DFT results

| crystal | symmetry | case | theory | remark | result | experimental value |
|---|---|---|---|---|---|---|
| B1 MgS | - | [110]–[001] shear strain: +4.5% | PBEsol | - | calculated E_gap 2.5 eV | - |
| In3STe2 | P-3m1, trigonal | - | PBEsol | - | volumetric mass density 6.558 g/cm^3; average distance from each atom to its closest neighbor 2.933 angstrom; lattice parameter a 4.237 angstrom; length of lattice vector c 10.29 angstrom; mean bond length between the In site and its 6 nearest neighbours 2.992 angstrom | - |
| AgBiTe2 | R-3m, rhombohedral | - | PET-OMAD-S (machine-learned potential) | - | VRH shear modulus G 18.16 GPa; Hill Young's modulus EH 48.63 GPa; elastic stiffness coefficient c11 76.99 GPa; elastic stiffness coefficient c12 35.35 GPa; elastic stiffness coefficient c13 42.96 GPa; elastic stiffness coefficient c33 58.69 GPa | - |
| WSi | Pm-3m, cubic | - | SevenNet-l3i5 (machine-learned potential) | - | formation energy per atom 0.0 eV/atom | - |
| Nb6InSn | Pm-3, cubic | - | AM05 | doubtful: it includes the strain energy of another functional's geometry | formation energy per atom -0.1 eV/atom | - |
| InBNP | R3m, rhombohedral | - | HSE06 | - | calculated smallest valence-to-conduction band gap at the same k-point 0.916 eV | - |
| zinc blende InP | F-43m, cubic | (111) plane strained biaxially by +0.75% | PBEsol | - | polycrystalline longitudinal sound velocity 4.742 km s⁻¹; polycrystalline transverse sound velocity 2.605 km s⁻¹; θD from elastic constants 293.0 K | unstrained InP (F-43m): transverse speed of sound 3.1 km/s; unstrained InP (zincblende, F-43m): longitudinal speed of sound 5.13 km/s (300 K), Debye temperature 321 K (0 K) |
| 2H-SnS2 | P-3m1 | - | PBE+D3(BJ) | - | lattice parameter a 3.668 angstrom; length of lattice vector c 5.781 angstrom; volumetric mass density 4.507 g/cm^3; average distance from each atom to its closest neighbor 2.583 angstrom; shortest bond length from Sn to its first coordination sphere 2.583 angstrom; maximum first-shell bond length around tin 2.583 angstrom | a = 3.639, c = 5.868 Å (berndtite C6), density 4.5 g/cm³ (hexagonal) |
| rock salt RbCl | - | - | PBEsol | - | volume 35 Å³ per atom | volume 35.60 Å³/atom (diffraction) |
| AlBN2 | P-4m2, tetragonal | (110) plane strained biaxially by +2%, remaining dimensions unchanged | HSE06@PBE | - | calculated E_gap 4.4 eV | - |
| B1 ZrN | - | - | PET-OMAD-S (machine-learned potential) | without LO-TO splitting | highest optical phonon frequency at Γ 502 1/cm | - |
| HfPdSi | F-43m | - | PBEsol | - | conduction-band effective mass 0.65 m₀ | - |
| Ta2Mo3 | R-3m, rhombohedral | - | PBEsol | - | frequency of the lowest Γ-point optical mode (negative values denote imaginary frequencies) 154.8 1/cm; e-ph resistivity at 300 K (I ∥ ab) 5.224 uOhm cm; ρph(300 K) along c 6.339 uOhm cm; λ 0.229; mean free path of electrons at 300 K 18.17 nm | Mo0.6Ta0.4 (alloy, Im-3m): resistivity 21.2 μΩ cm (273 K, dc four-probe) |
| zinc blende BN | - | - | GW (G0W0@LDA) | - | calculated E_gap 6.2 eV | band gap 6.36 eV (cubic) |
| scheelite-type SrMoO4 | I41/a | - | HSE06@PBE | - | calculated E_gap 5.6 eV | - |
| alpha-Ti | P63/mmc | - | PBEsol | - | bulk resistivity at room temperature 52 uOhm cm | resistivity 42 μΩ cm (bulk) |